Calculated properties

crystal & space group & system & functional & calculated band-gap energy [eV] & experiment \\
\hline
SnPtS2Se2 & #6 & - & HSE06 hybrid DFT & 0.8 & - \\
WTe2 & - & 2D form & GGA-PBE & 1.2 & - \\
Ni2Cu3 & #71 & (001) facet, thickness t = 6.2 Å & GGA-PBEsol & 0.0 & - \\
MgTe3 & #113 & (100) facet, thickness t = 3.9 Å & GGA-PBEsol & 0.9 & - \\
bcc Ta & - & (110) facet, thickness t = 9.3 Å & DFT-LDA & 0.0 & bulk Ta (Im-3m): band gap 0 eV (a metal, no gap) \\
Ba2ZrSnO6 & #123 & - & DFT-LDA & 3.6 & BaZr0.5Sn0.5O3 (alloy, Pm-3m): band gap 4.2 eV (UV-vis diffuse reflectance at room temperature) \\
MgZnF4 & - & (100) film, about 13 Å thick ({110} on the underlying tetragonal axes) & GGA-PBE & 4.3 & - \\
In2SeS & #164 & 2D form, 1L & HSE06 hybrid DFT & 2.6 & - \\
sphalerite ZnSe & - & - & PBE0@PBE & 2.9 & band gap 2.7 eV (bulk) \\
MgZnSe2 & #156 & (11-20) facet, thickness t = 4.1 Å & GGA-PBEsol & 2.9 & - \\
AuBr & #138 & 2D form, 1L & LDA (VWN) & 1.8 & - \\
ZrTiSi2 & - & thin (100)-oriented layer, slab thickness of about 7 Å, indexed in the ordered cell, Ti atoms nearest the surface replaced with Ta & HSEsol & 0.0 & - \\
Pb3GeSn2 & #156 & (11-20) facet, thickness t = 9.5 Å & GGA-PBE & 0.0 & - \\
CrSBr & #59 & 2D form, 2-layer & HSE06 hybrid DFT & 1.8 & CrSBr (Pmmn): optical gap 1.33 eV (film, 1 layer, 4 K, micro-photoluminescence) \\
Hf2ZrS6 & R-3 & sheet, 2 layers & HSE06@PBE & 2.0 & - \\
NbMoAs2 & Imm2 & (100) surface, 5.0 Å film & GGA-PBE & 0.0 & - \\